{"compound": "In2GaAs2Sb", "space_group": "P3m1", "system": "neutral Sb vacancy, 24-atom cell", "method": "RPBE", "DOS near EF (about ±0.4 eV) [states/eV per atom]": 0.159}
{"compound": "CrFe₂", "space_group": "No. 69", "method": "PET-OMat-S (machine-learned potential)", "remark": "not the ground state", "average volume per atom [A^3/atom]": 11.4}
{"compound": "VSnSe₄", "space_group": "No. 10", "system": "ultrathin sheet, 2 ML", "method": "DFT-LDA", "net magnetic moment μ [μB/atom]": 0.14}
{"compound": "Ca2Sb", "space_group": "I4/mmm", "system": "(100) surface, 9.4 Å film", "method": "GGA-PBEsol", "mean nearest-neighbour (NN) spacing [Å]": 3.119, "slab thickness d between the centres of the outermost atoms [Å]": 7.949, "min. internuclear distance [Å]": 2.964}
{"compound": "ordered W₀.₅Mo₀.₅Se₂", "system": "phosphorus dopant on a selenium site (next to 2 Mo and 1 W) in a sheet, 1 of 24 replaced", "method": "GGA-PBEsol", "remark": "doubtful", "ΔE_sub [eV]": 1.46}
{"compound": "GaAlN2", "space_group": "P3m1", "system": "neutral Ga vacancy (site 3 of 3), 48-atom cell, from the pure elements", "method": "GGA-PBE", "remark": "doubtful", "formation enthalpy [eV]": 6.76}
{"compound": "disilver monofluoride (Ag₂F)", "space_group": "No. 164", "system": "(101̄0)-oriented surface, slab thickness = 12.5 Å", "method": "DFT-LDA", "mean nearest-neighbour (NN) spacing [Å]": 2.335, "slab thickness d between the centres of the outermost atoms [Å]": 11.25, "min. internuclear distance [Å]": 2.290}
{"compound": "C14 zirconium dialuminide", "space_group": "No. 194", "method": "DFT-LDA", "remark": "doubtful: it includes the strain energy of another functional's geometry", "formation energy from the elements [eV atom⁻¹]": -0.57, "lab value": "formation enthalpy -168.9 kJ/mol (C14 Laves, MgZn2 type (hP12), 298 K, solution calorimetry in liquid Al)"}
{"compound": "MoNbTe₄", "space_group": "No. 187", "system": "aluminum dopant on a molybdenum site, 1 of 4 replaced", "method": "rev-vdW-DF2", "DOS near EF (about ±0.4 eV) [states/eV per atom]": 0.740}
{"compound": "SnSeS(110) slab", "space_group": "No. 74", "system": "slab thickness = 8.0 Å", "method": "r2SCAN meta-GGA", "CBM depth below vacuum [eV]": 5.05}
{"compound": "cobaltous oxide (CoO)", "system": "(001)-cut slab, approximately 12 Å thick", "method": "GGA-PBEsol", "remark": "not the ground state", "cell parameter a [Å]": 2.956, "mean nearest-neighbour (NN) spacing [Å]": 2.028, "out-of-plane distance between the outermost atoms [Å]": 10.62}
{"compound": "LiTi3S6", "space_group": "P-3m1", "system": "P substituting for S (site 2 of 3), 1 in 18", "method": "MACE-MPA-0 (machine-learned potential)", "remark": "doubtful: it includes the strain energy of another functional's geometry", "ΔE_sub [eV]": 1.90}